Task: estimate the LAK result for TaMoSi [P-62m, no. 189].
Answer: density of states N(E) averaged over approximately EF ± 0.2 eV 0.301 states/eV per atom

Q: What does rev-vdW-DF2 give for MnN2Se2 [P-3m1, no. 164]?
A: The density of states N(E) averaged over approximately EF ± 0.2 eV is 0.259 states/eV per atom, the spin polarisation near the Fermi level is -48.93 % and the max. atomic spin moment ms is 2.720 μB.

Q: What does mBEEF give for Li2CaAg2As2 [R-3m, no. 166] (uniaxially strained by +1.5% along [0001], zero transverse strain)?
A: The density of states N(E) averaged over approximately EF ± 0.2 eV is 0.091 states/eV per atom, the strain energy is 1.203 meV per atom and the uniaxial stress (tension positive) is 1.340 GPa.

Task: estimate the HSE06 hybrid DFT result for MgMnCuPt [F-43m, no. 216] (remark: not the ground state).
Answer: density of states N(E) averaged over approximately EF ± 0.2 eV 0.313 states/eV per atom, spin polarisation near the Fermi level -15.06 % and max. atomic spin moment ms 4.430 μB

Q: What does HISS give for Ni2AuZn [P4/mmm, no. 123] (remark: doubtful: the cell isn't fully relaxed)?
A: The density of states N(E) averaged over approximately EF ± 0.2 eV is 0.247 states/eV per atom, the spin polarisation near the Fermi level is -9.87 % and the max. atomic spin moment ms is 1.000 μB.

Q: What does r2SCAN meta-GGA give for HfRu3C [Pm-3m, no. 221] (+1.6% (110) biaxial strain)?
A: The density of states N(E) averaged over approximately EF ± 0.2 eV is 0.281 states/eV per atom, the strain energy is 11.60 meV per atom and the mean biaxial stress (tension positive) is 8.540 GPa.

Task: estimate the r2SCAN meta-GGA result for Y4SnTe4 [C2/m, no. 12] (+0.75% (100) biaxial strain).
Answer: density of states N(E) averaged over approximately EF ± 0.2 eV 0.056 states/eV per atom, strain energy 0.787 meV per atom and mean biaxial stress (tension positive) 0.544 GPa

Task: estimate the r²SCAN+D3(BJ) result for Zr2GeSbTe2 [P-4m2].
Answer: density of states N(E) averaged over approximately EF ± 0.2 eV 0.319 states/eV per atom

Task: estimate the BLYP result for In4Bi [Cmce] (remark: doubtful).
Answer: density of states N(E) averaged over approximately EF ± 0.2 eV 0.444 states/eV per atom

Q: What does rev-vdW-DF2 give for PdAg2Sn4 [C2/m, no. 12]?
A: The density of states N(E) averaged over approximately EF ± 0.2 eV is 0.413 states/eV per atom.

Task: estimate the r2SCAN meta-GGA result for Hf2Ta3As4 [Cm, no. 8].
Answer: density of states N(E) averaged over approximately EF ± 0.2 eV 0.409 states/eV per atom

Q: What does DFT-LDA give for LaMnGe [P4/nmm, no. 129] (uniaxial strain ε = +1% along [001])?
A: The density of states N(E) averaged over approximately EF ± 0.2 eV is 1.059 states/eV per atom, the spin polarisation near the Fermi level is -55.42 %, the max. atomic spin moment ms is 1.570 μB, the magnetocrystalline anisotropy energy (MAE, easy axis positive) is 0.212 meV per atom, the E_MCA/V (easy axis positive) is 1.718 MJ/m³ and the local orbital moment on the most magnetic species is 0.021 μB.
When unstrained LaMnGe (P4/nmm) is measured, the ordered moment is 2.41 μB (for Mn, 280 K, neutron powder diffraction).

Q: What does vdW-DF-cx give for KOsOBr4 [C2/m, no. 12] (uniaxially strained by -2.4% along [001], zero transverse strain)?
A: The density of states N(E) averaged over approximately EF ± 0.2 eV is 0.877 states/eV per atom.

Q: What does DFT (PBEsol) give for CsKUBr6 [F-43m, no. 216] (under biaxial strain of +1.5% in the (111) plane, other dimensions fixed) (remark: doubtful)?
A: The density of states N(E) averaged over approximately EF ± 0.2 eV is 1.111 states/eV per atom and the spin polarisation near the Fermi level is 100 %.

Q: What does r2SCAN meta-GGA give for Ta6FeP2 [P-62m]?
A: The density of states N(E) averaged over approximately EF ± 0.2 eV is 0.658 states/eV per atom, the Hill-averaged shear modulus GH is 103.5 GPa, the Hill Young's modulus EH is 270.6 GPa, the elastic stiffness constant C11 is 380.9 GPa, the elastic stiffness constant C12 is 168.5 GPa and the elastic stiffness constant C13 is 167.4 GPa.

Q: What does r²SCAN-L give for TiAg8 [I4/mmm]?
A: The density of states N(E) averaged over approximately EF ± 0.2 eV is 0.570 states/eV per atom, the spin polarisation near the Fermi level is 27.16 % and the max. atomic spin moment ms is 1.224 μB.

Q: What does DFT (PBEsol) give for TaPd6Al [P4/mmm, no. 123] (uniaxial strain ε = -1% along [001])?
A: The density of states N(E) averaged over approximately EF ± 0.2 eV is 0.127 states/eV per atom, the strain energy is 0.910 meV per atom and the uniaxial stress (tension positive) is -1.885 GPa.

Q: What does HSE06 hybrid DFT give for Ta7Cr [I4/mmm, no. 139] (using the V7Cr cell parameters)?
A: The density of states N(E) averaged over approximately EF ± 0.2 eV is 0.725 states/eV per atom.

Q: What does TASK give for Sc4Ir3Pd [Cmmm]?
A: The density of states N(E) averaged over approximately EF ± 0.2 eV is 0.304 states/eV per atom.

Q: What does r²SCAN+rVV10 give for TiMnTe4 [P-3m1, no. 164]?
A: The density of states N(E) averaged over approximately EF ± 0.2 eV is 0.491 states/eV per atom, the spin polarisation near the Fermi level is 54.44 % and the max. atomic spin moment ms is 3.558 μB.

Q: What does AM05 give for WMo2Ru2 [I4mm, no. 107]?
A: The density of states N(E) averaged over approximately EF ± 0.2 eV is 0.991 states/eV per atom.

Task: estimate the DFT (PBEsol) result for Ni2SiGe [Fm-3m] (at 12 GPa).
Answer: density of states N(E) averaged over approximately EF ± 0.2 eV 0.335 states/eV per atom and Fermi velocity averaged over the Fermi surface 6.683 10⁵ m/s

Q: What does r2SCAN meta-GGA give for La2FeTe [R-3m]?
A: The density of states N(E) averaged over approximately EF ± 0.2 eV is 0.750 states/eV per atom, the Fermi velocity averaged over the Fermi surface is 2.912 10⁵ m/s, the spin polarisation near the Fermi level is -14.18 %, the Hill-averaged shear modulus GH is 14.01 GPa, the Hill Young's modulus EH is 37.87 GPa and the elastic stiffness constant C11 is 61.58 GPa.

Task: estimate the DFT (PBEsol) result for Pd3InSn2 [P-6m2, no. 187] (at 4 GPa).
Answer: density of states N(E) averaged over approximately EF ± 0.2 eV 0.472 states/eV per atom

Q: What does N12-SX give for TaNbTe [P4mm, no. 99]?
A: The density of states N(E) averaged over approximately EF ± 0.2 eV is 0.608 states/eV per atom.

Task: estimate the OFR2 result for WNi7 [Fm-3m, no. 225].
Answer: density of states N(E) averaged over approximately EF ± 0.2 eV 0.969 states/eV per atom and spin polarisation near the Fermi level -35.24 %

Task: estimate the HSE06 hybrid DFT result for ReCoIn [I4mm, no. 107] (using the MnCoIn cell parameters).
Answer: density of states N(E) averaged over approximately EF ± 0.2 eV 0.779 states/eV per atom and Fermi velocity averaged over the Fermi surface 3.478 10⁵ m/s

Q: What does r²SCAN+SOC give for MgSn4N5 [Immm]?
A: The density of states N(E) averaged over approximately EF ± 0.2 eV is 0.152 states/eV per atom.

Q: What does SCAN+rVV10 give for MnFeGe [Pmmn, no. 59] (+0.8% (001) biaxial strain)?
A: The density of states N(E) averaged over approximately EF ± 0.2 eV is 0.417 states/eV per atom, the spin polarisation near the Fermi level is -35.38 % and the max. atomic spin moment ms is 3.157 μB.

Task: estimate the DFT-LDA result for CrAl3 [I4/mmm, no. 139] (uniaxial strain ε = +1% along [001]) (remark: not the ground state).
Answer: density of states N(E) averaged over approximately EF ± 0.2 eV 0.598 states/eV per atom, spin polarisation near the Fermi level 28.46 %, max. atomic spin moment ms 1.755 μB, magnetocrystalline anisotropy energy (MAE, easy axis positive) 0.013 meV per atom, E_MCA/V (easy axis positive) 0.152 MJ/m³ and local orbital moment on the most magnetic species 0.003 μB

Q: What does HSE06 hybrid DFT give for SrCaPd2Al4Si2 [C2, no. 5] (+2.4% (100) biaxial strain)?
A: The density of states N(E) averaged over approximately EF ± 0.2 eV is 0.215 states/eV per atom and the mean biaxial stress (tension positive) is 3.239 GPa.

Task: estimate the DFT (PBEsol) result for Pd2Cu3In2 [C2/m, no. 12].
Answer: density of states N(E) averaged over approximately EF ± 0.2 eV 0.298 states/eV per atom, Hill-averaged shear modulus GH 33.27 GPa, Hill Young's modulus EH 92.50 GPa, polycrystalline Poisson's ratio ν (Hill average) 0.390, longitudinal acoustic velocity (polycrystalline average) 4.272 km s⁻¹ and transverse elastic wave velocity in the polycrystal 1.812 km s⁻¹